DFT results

[MACE-MPA-0 (machine-learned potential)] Zn3Ga2 in R-3m: volume = 17.6 A^3/atom
[PBEsol] Ca4S3O in Pm-3m (remark: doubtful: the cell and its end members may not have kept one structure): mixing energy relative to CaS and CaO in the Fm-3m structure = 179.2 meV/atom
[PBEsol] w-boron nitride, under biaxial strain of +1% in the (10-10) plane: volume = 6.0 A^3/atom [lab value: unstrained BN (F-43m): volume = 5.91 Å³/atom (diffraction)]
[PET-OMat-S+D3(BJ) (machine-learned potential)] Mg3CdSe4 in P-43m: volume = 26.5 A^3/atom
[revPBE] WHfSi in I4mm: volume = 17.1 A^3/atom
[rVV10] potassium tantalate (KTaO3) in Pm-3m, ε_[001] = -4.5%, uniaxial: energy difference ΔE with respect to the unstrained lattice = 38.64 meV/atom, uniaxial stress (tension positive) = -22.39 GPa
[r2SCAN] 3C-SiC in F-43m, at 8 GPa: calculated Eg = 1.70 eV [lab value: SiC (3C, F-43m) at ambient pressure: band gap = 2.2 eV (298 K)]
[GW (G₀W₀@PBEsol)] wurtzite BeO in P63mc: calculated Eg^dir = 10.37 eV [lab value: band gap = 10.6 eV]